Simulation summary

Formula & Space group & Case & Functional & Remark & Calculated energy gap [eV] & measured \\
\hline
trigonal CdGe₂SeTe₂ & P3m1, #156 & - & HSE06 & - & 0.38 & - \\
orthorhombic Ba₂SnO₄ (barium tin oxide) & Pbam, #55 & cell parameters taken from Ba₂PtO₄ & HSE12 & - & 4.31 & - \\
tetragonal TiVRu₂ intermetallic & P4/mmm, #123 & - & PBEsol & - & 0.00 & - \\
tetragonal Na₂CsNbO₄ (sodium cesium niobium oxide) & I4̄2m, #121 & ε_biax = -1% in the (001) plane & HISS & - & 6.28 & - \\
spinel CdIn2O4 & Fd-3m & +1.2% biaxial strain in the (111) plane & r2SCAN+rVV10 & - & 1.47 & - \\
FeAu3 & Pmmn & on the lattice of TaAu3 & HSE06 & - & 0.00 & - \\
triclinic AlGaMgSeS₂Te & P1, #1 & ε_biax = -0.8% in the (001) plane & HSE06 & - & 2.95 & - \\
zincblende BAs & - & - & evGW0@r2SCAN & - & 2.01 & band gap = 1.82 eV (zincblende) \\
rhombohedral MgAgCl₃ (magnesium silver chloride) & R3̄, #148 & ε_biax = +3% in the (0001) plane & r2SCAN0 & - & 5.74 & - \\
trigonal LaAuZnP₂ (lanthanum gold zinc phosphide) & P3m1, #156 & cell parameters taken from LaAuZnAs₂ & HSE06 & doubtful & 0.26 & - \\
chalcopyrite MgSiAs2 & I-42d & - & DD-r2SCANH & - & 1.95 & band gap = 1.83 eV \\
orthorhombic Ti₃In₅ intermetallic & Pmmm, #47 & - & HSE06 & - & 0.00 & - \\
triclinic ScInAu₂Se₃S & P1, #1 & - & LDA & - & 0.88 & - \\
ZrSnS4 & P3m1 & 1 + 1 superlattice & HSE06+D3(BJ) & - & 1.87 & - \\
Ti2WIn & P4/mmm & - & HISS & - & 0.00 & - \\
tetragonal MgIrZn₂ intermetallic & P4/mmm, #123 & - & HSE06 & - & 0.00 & - \\
In2Ga5Sb7 & R3m & - & HSEsol & - & 0.42 & - \\
tetragonal SrNiSi (strontium nickel silicide) & P4/nmm, #129 & ε_biax = +1% in the (001) plane & HISS & - & 0.00 & - \\
orthorhombic Mg₃CdSeTe₃ & Amm2, #38 & - & GW (G0W0@r2SCAN) & - & 2.74 & - \\
MgZr3O & Pm-3m & - & BEEF-vdW & - & 0.00 & - \\
zincblende BeS & - & under biaxial strain of +3% in the (001) plane, other dimensions fixed & MS-PBEl & - & 3.57 & unstrained BeS (F-43m): band gap = 5.5 eV \\
YPdGa2 & R-3m & - & HSEsol & - & 0.00 & - \\
La4O4TeS & Cmmm & - & PBEsol & - & 2.33 & - \\
tetragonal BeCdO₂ (beryllium cadmium oxide) & I4̄2d, #122 & - & GW (G0W0@r2SCAN) & - & 3.10 & - \\